Crystal & Symmetry & Case & Functional & Remark & Result & lab value \\
\hline
CdCl2 & R-3m, #166 & - & PBE0@PBE & - & calculated band gap 5.5 eV & band gap 6.4 eV (single crystal, near-normal-incidence reflectance) \\
PtGe & F-43m, #216 & - & vdW-DF-cx & - & average DOS within approximately ±0.2 eV of the Fermi level 0.432 states/eV per atom; Fermi-surface average of vF 9.297 10⁵ m/s; relative energy E_rel (reference: Pnma structure) 441.3 meV atom⁻¹ & - \\
ZrHfCl8 & P2, #3 & - & PET-MAD-S 1.6+D3(BJ) (machine-learned potential) & - & mean atomic volume 27 A^3/atom & - \\
Al3PAsSb & P3m1, #156 & - & PBEsol0 & - & calculated lowest direct band-gap energy E_dir 1.749 eV & - \\
Li6SiWTe8 & P-42m & +1.6% biaxial strain in the (001) plane & PBE & - & lattice strain perpendicular to the (001) planes -0.429 % & - \\
Zn2SSe & P3m1, #156 & - & PET-OMat-S (machine-learned potential) & - & elastic constant C44 25.35 GPa; Poisson's ratio (Voigt–Reuss–Hill average) 0.295; polycrystalline longitudinal elastic wave velocity vl 4.698 km/s; speed of sound (shear waves, polycrystal) 2.534 km/s; Debye temperature from elastic wave velocities 300.9 K & - \\
CdH2O2 & P-3m1, #164 & uniaxial strain ∥ [11-20]: +4.5% & r2SCAN+rVV10 & - & mean atomic volume 10 A^3/atom & unstrained CdH2O2 (Cm): volume 9.85 Å³/atom (diffraction) \\
CrYO3 & R-3c, #167 & -1% biaxial strain parallel to (0001) & PBE & - & lattice strain perpendicular to the (0001) planes 0.945 % & - \\
ZnCdO2 & Cm, #8 & -1.5% biaxial strain parallel to (001) & PBE & - & strain energy 2.570 meV atom⁻¹; average in-plane normal stress (+ tensile, − compressive) -1.819 GPa & - \\
Al2GaAs3 & Imm2, #44 & - & PBE0@PBE & - & calculated lowest direct band-gap energy E_dir 2.824 eV & - \\
ZrTeO5 & Amm2, #38 & - & PET-OMAD-S (machine-learned potential) & - & Γ-point frequency of the computational cell's topmost phonon branch 779.7 1/cm & - \\
CdPb3S4 & Pmmm, #47 & +2% biaxial strain parallel to (001) & r²SCAN & - & mean atomic volume 26 A^3/atom & - \\
Ni2PdPtSi4 & Pm, #6 & uniaxial strain ∥ [010]: +1.5% & PBE & - & average DOS within approximately ±0.2 eV of the Fermi level 0.265 states/eV per atom; strain energy 1.032 meV atom⁻¹; σ (uniaxial, tension positive) 1.563 GPa & - \\
Sr4VO6 & R-3c & - & r²SCAN & - & magnetic moment 0.0 μB/atom & - \\
ZrSSe & - & sheet & rSCAN & doubtful & E_vac − E_VBM 6.2 eV & - \\
Co8Au2Zn3 & I-43m & - & PBE & - & a-axis length 8.729 Å & - \\
Ge2C3 & R3m & at 8 GPa & GFN1-xTB (tight binding) & - & average DOS within approximately ±0.2 eV of the Fermi level 0.175 states/eV per atom & - \\
Mg2CdSnO4 & Pm & at 4 GPa & LDA & doubtful: the cells may differ in a second way, such as a distortion that only some of them made, so their differences needn't come from the stated change & hole effective mass mh* harmonically averaged over directions 0.667 m0 & - \\
SiO2 & P6222, #180 & +2% biaxial strain parallel to (10-10) & r²SCAN & - & calculated band gap 6.1 eV & unstrained SiO2 (phase not stated): band gap 9.0 eV (indirect) \\
CaIn2 & P63/mmc & -2.4% biaxial strain in the (0001) plane & PBEsol & - & average DOS within approximately ±0.2 eV of the Fermi level 0.139 states/eV per atom; strain energy 13.51 meV atom⁻¹; average in-plane normal stress (+ tensile, − compressive) -3.410 GPa & - \\
InNdCa2 & Fm-3m, #225 & - & MACE-MPA-0 (machine-learned potential) & - & formation energy per atom -0.1 eV atom⁻¹ & - \\
TiZrSn2O6 & P4mm, #99 & - & HSE06 & doubtful: the step to a band edge, which was taken from another method's bands, may not hold here & calculated lowest direct band-gap energy E_dir 3.630 eV & - \\
ScHfMo2Ga2 & Amm2 & -3% uniaxial strain along [010] & PBEsol & - & strain energy 8.854 meV atom⁻¹; σ (uniaxial, tension positive) -5.527 GPa & - \\
MnPd3 & Pm-3m, #221 & in the Ni3Mn lattice & PBEsol & - & magnetic moment 1.0 μB/atom & - \\
CuPt-ordered Ga2PAs & - & in the Al2PAs lattice & PBEsol & without LO-TO splitting & highest Γ-point phonon frequency 344 1/cm & - \\
MoReTe4 & - & sheet & PBE & doubtful: it includes the strain energy of another functional's geometry & formation energy per atom -0.1 eV atom⁻¹ & - \\
GaIn3Se3S & - & sheet, in-plane εxx = εyy = -1.2% & PBE & - & average nearest-neighbor distance 2.551 Å; thickness between the outermost atoms 5.347 Å; minimum first-shell coordination distance d_min of Ga 2.490 Å; longest Ga–X distance (X = first-shell neighbor) 2.667 Å & - \\
Sn2Si3Ge5 & I-4m2 & - & MACE-MPA-0 (machine-learned potential) & - & frequency of the lowest Γ-point optical mode (negative values denote imaginary frequencies) 47.83 1/cm & - \\
Pd6AlBBi & P-6 & -3.6% uniaxial strain along [0001], other dimensions held & r²SCAN & - & average DOS within approximately ±0.2 eV of the Fermi level 0.294 states/eV per atom; σ (uniaxial, tension positive) -9.167 GPa & - \\
Ga2In2PAs2Sb & Pmm2, #25 & uniaxial strain ∥ [001]: +0.8% & PBEsol & - & calculated band gap 0.0 eV & - \\
Sn3GeSi2N8 & Pm, #6 & - & LDA & - & conduction-band effective mass 0.29 m0 & - \\
Fe3Ru3Gd2Si4 & P2/m, #10 & - & PBEsol & doubtful & average distance from the Gd site to its 20 nearest neighbors 3.214 Å & - \\